Simulation summary

Compound & Symmetry & Case & lab value & Functional & Result \\
\hline
rhombohedral HfSiO4 & #166 & - & HfSiO4 (I41/amd): volume 10.73 Å³/atom (diffraction) & DFT (PBEsol) & V/N 9.2 A^3/atom \\
Ta2Si3Ge & Amm2 & - & - & DFT-LDA & DOS within ~0.2 eV of EF 0.270 states/eV per atom \\
halite (NaCl) & - & - & static permittivity 5.9 (rocksalt, at 1 kHz) & r2SCAN+D3(BJ)-ATM & static k value 5.3 \\
Ca3Ga & Fm-3m & at 4 GPa & - & r2SCAN+D4 & DOS within ~0.2 eV of EF 0.703 states/eV per atom; average band velocity magnitude at EF 3.554 10⁵ m/s \\